First-principles data

According to HISS, cubic trimanganese silicide (Mn3Si) (Fm-3m, No. 225) has a magnetization M of 3.11 μB per atom. According to r²SCAN+SOC, monoclinic Y2Mn2Ga2B (C2/m, No. 12) has a computed bandgap of 0.00 eV. At the HSE06 level, tetragonal In5AlP2As4 (P4mm, No. 99) shows a computed bandgap of 0.00 eV. At the MACE-MPA-0 (machine-learned potential) level, beta-SrGeP2O8 shows an average volume per atom of 12.8 Å³ per atom. Measurements on SrGeP2O8 (C2/c) find a volume of 12.17 Å³/atom (293 K, diffraction). According to WC, trigonal V2O (P-3m1, No. 164) (at the lattice parameters of Ti2O) has a N(E) within ~0.2 eV of E_F of 1.430 states/eV per atom and a mean Fermi velocity ⟨v_F⟩ of 2.597 10⁵ m/s. According to AM05+SOC, SrLaRu2Ge2 (P4mm) has a computed bandgap of 0.00 eV. According to r²SCAN+rVV10, trigonal CaH2S2 (P-3m1, No. 164) has a polycrystalline shear modulus in the Voigt-Reuss-Hill approximation of 10.93 GPa, a Young's modulus (Voigt–Reuss–Hill average) of 27.95 GPa, an elastic stiffness constant C11 of 44.60 GPa, an elastic stiffness constant C12 of 24.15 GPa and an elastic stiffness constant C13 of 9.60 GPa. At the r2SCAN level, rhombohedral Na4Co3IrTe8 (R-3m, No. 166) shows a formation energy of -0.30 eV atom⁻¹. According to r2SCAN, rhombohedral Na4CdAs2 (R-3m, No. 166) (+2.4% biaxial strain parallel to (0001), zero out-of-plane strain) has a harmonic average of the effective mass of holes over crystal directions of 0.707 m₀, a strain energy of 5.276 meV/atom and an average of the two in-plane principal stresses (tension taken as positive) of 1.183 GPa. According to WC, rhombohedral SrLa2SnO6 (R-3, No. 148) has a bulk modulus B_0 of 96 GPa. At the HSE06 level, rhombohedral LaAuTe2 (R-3m, No. 166) shows a computed E_g (direct) of 1.971 eV. At the LAK level, orthorhombic Ga4BPAs4 (Imm2, No. 44) (+2% equibiaxial strain in (100)) shows a strain energy of 9.982 meV/atom and an average of the two in-plane principal stresses (tension taken as positive) of 3.479 GPa. At the HSE06 level, 3R-CaSi2 (R-3m) shows a N(E) within ~0.2 eV of E_F of 0.183 states/eV per atom and a mean Fermi velocity ⟨v_F⟩ of 4.364 10⁵ m/s. According to SCAN+rVV10, orthorhombic Li2HgSiSe4 (Aem2, No. 39) (remark: doubtful: it includes the strain energy of another functional's geometry) has a formation energy of -0.80 eV atom⁻¹. According to WC, orthorhombic Ru4NiCu3Al8 (Amm2, No. 38) (remark: doubtful: it includes the strain energy of another functional's geometry) has a formation energy of -0.54 eV atom⁻¹. At the r2SCAN level, monoclinic Sr3MoO6 (C2/m, No. 12) (under 10 GPa) shows an average volume per atom of 13.8 Å³ per atom. At the PBEsol level, rhombohedral InAl2B2As5 (R3m, No. 160) shows an average volume per atom of 20.1 Å³ per atom. According to r²SCAN+rVV10, trigonal HfZr4Se5Te5 (P3m1, No. 156) (+3% [1-100] uniaxial strain, lateral dimensions fixed) has an average distance from each atom to its closest neighbor of 2.779 Å, a shortest Te–neighbor distance in the first coordination shell of 2.871 Å and a maximum first-shell Te–neighbour separation r_max of 2.950 Å. According to r2SCAN, tetragonal RuNi2Pt2Pd (P4mm, No. 99) (remark: doubtful) has a ΔE relative to the I-4m2 configuration of -1.621 meV/atom. According to TM, monoclinic C10H22Cl4Se2Sn (C2/c, No. 15) (under 1 GPa) (remark: doubtful) has a harmonic average of the effective mass of holes over crystal directions of 5.915 m₀. According to HSE06, tetragonal Sc4PtAuAg6 (I4mm, No. 107) has an average volume per atom of 18.5 Å³ per atom. At the AM05 level, tetragonal La2Mn3ZnSi4 (P-4m2, No. 115) (ferromagnetically ordered) shows a N(E) within ~0.2 eV of E_F of 0.686 states/eV per atom, a spin polarisation in the vicinity of the Fermi level of -25.71 % and a maximum site-projected spin moment of 2.989 μ_B. According to r2SCAN, trigonal Ti5Cu3Ga2 (P3m1, No. 156) has a magnetization M of 0.07 μB per atom. At the r2SCAN level, Cs2SiF6 (Fm-3m) (on the lattice of Cs2GeF6) (remark: without LO-TO splitting) shows a highest optical phonon frequency at Γ of 717 1/cm. Experimentally, unstrained Cs2SiF6 (Fm-3m) has a highest zone-centre phonon of 723 cm⁻¹ (powder, infrared absorption in Nujol mull). At the r2SCAN level, orthorhombic GeSc2S2Te2 (Imm2, No. 44) (uniaxially strained by +0.75% along [010]) shows a maximum first-shell Sc–neighbour separation r_max of 2.971 Å and a mean lateral strain ε_lat of -0.075 %. At the rVV10+U level, orthorhombic triuranium octaoxide (U3O8) (Cmmm, No. 65) (optimized from a Cmmm geometry) shows an average volume per atom of 16.2 Å³ per atom. In experiments on U3O8 (C222), the volume is 15.08 Å³/atom (diffraction). At the PBEsol level, CsPdBr3 (P63/mmc) (on the lattice of CsNiBr3) shows a N(E) within ~0.2 eV of E_F of 0.935 states/eV per atom. At the PBEsol level, rhombohedral Ga4AlPN6 (R3, No. 146) (at the lattice parameters of Ga4AlBN6) shows an elastic stiffness constant C11 of 347.7 GPa, an elastic stiffness constant C12 of 172.2 GPa, an elastic stiffness constant C13 of 188.6 GPa, an elastic stiffness constant C33 of 453.1 GPa and an elastic stiffness constant C44 of -59.52 GPa. At the PBEsol level, Ti2Te (C2/m) shows an average volume per atom of 19.6 Å³ per atom. According to r²SCAN+rVV10, a nanosheet of TaMoS2Se2 (remark: doubtful) has a workfunction of 6.00 eV. At the r2SCAN level, rhombohedral KReBr6 (R-3, No. 148) (-2% equibiaxial strain in (0001)) shows a N(E) within ~0.2 eV of E_F of 0.519 states/eV per atom, a spin polarisation in the vicinity of the Fermi level of 99.98 %, a maximum site-projected spin moment of 1.792 μ_B, a strain energy of 2.489 meV/atom and an average of the two in-plane principal stresses (tension taken as positive) of -0.544 GPa. According to vdW-DF-cx, trigonal Nb3CrAl2C2 (P3m1, No. 156) has a N(E) within ~0.2 eV of E_F of 0.443 states/eV per atom.